BLYP, Reuss's bound, as under hydrostatic pressure gives Ca2N (dicalcium nitride) (R-3m) a bulk modulus B of 30 GPa. As measured, it has a bulk modulus of 45 GPa (synchrotron powder XRD in a diamond-anvil cell at room temperature).
DFT (r2SCAN) gives TiAu2 (I4/mmm) an E_coh of 4.30 eV atom⁻¹.
AFQMC, under hydrostatic pressure predicts that K2Ca(CO3)2 (R-3m) (at the r2SCAN geometry) (remark: in a supercell of 11 atoms, carried to the infinite crystal by the RPA) has a bulk modulus B of 54 GPa. Experiment gives it a bulk modulus of 46.9 GPa (single crystal, 295 K, single-crystal and powder synchrotron XRD in a diamond anvil cell).
DFT (r2SCAN) predicts that CuSe3Br (Pmna) has a G_iso of 10.4 GPa, a Young's modulus of a randomly oriented polycrystal of 26.8 GPa, a ν (polycrystalline) of 0.289, a c11 of 75.8 GPa, a c12 of 12.2 GPa and a c13 of 20.3 GPa.
PBEsol, Reuss's bound at 300 K, on the crystal relaxed again in that gives YAG (Y3Al5O12) (Ia-3d) a bulk modulus B of 173 GPa. In the lab, it shows a bulk modulus of 185 GPa (single crystal, 295 K, from measured single-crystal elastic constants).
AM05 gives sellaite (magnesium fluoride) a lattice constant a of 4.664 Å and a c-axis lattice parameter of 3.074 Å. In experiments on it, a = 4.621, c = 3.05 Å (sellaite, rutile type, 291 K, X-ray diffraction).
DD-RSH-CAM with spin-orbit coupling gives LiGaSe2 (Pna21) (on the r2SCAN structure) a calculated lowest direct bandgap of 3.82 eV. In the lab, LiGaSe2 (Pna21) shows a band gap of 3.66 eV (at 80 K, from the optical absorption edge, on a single crystal).
PBE+D3 predicts that NaCl-type sodium iodide has a G_iso of 10.6 GPa, a Young's modulus of a randomly oriented polycrystal of 26.7 GPa, a ν (polycrystalline) of 0.265, a c11 of 42.0 GPa, a c12 of 7.4 GPa and a c13 of 7.4 GPa. As measured, it has a shear modulus of 8.6 GPa (rock salt, single crystal, 295 K, Hill average of single-crystal constants, ultrasonic pulse), a Young's modulus of 22 GPa, a Poisson's ratio of 0.272 (NaCl structure, polycrystal, 298 K, Voigt-Reuss-Hill average of single-crystal constants, from single-crystal elastic constants), a C11 of 29.3 GPa (single crystal) and a C12 of 9.12 GPa (cubic, single crystal).
r2SCANh predicts that perovskite RbMnF3 (Pm-3m) (remark: in its own antiferromagnetic order) has a total magnetic moment per atom of 0.00 μ_B/atom.
revPBE+D3 gives La2Zr2O7 (lanthanum zirconate) (Fd-3m) a lattice constant a of 10.797 Å. Experiment gives it a = 10.808 Å (diffraction).
DFT-PBEsol predicts that In(OH)3 (R-3) has a lattice constant a of 11.227 Å and a c-axis lattice parameter of 6.812 Å.
rev-vdW-DF2 predicts that rutile CrO2 (P42/mnm) has a spin moment per Cr atom of 1.73 Bohr magnetons.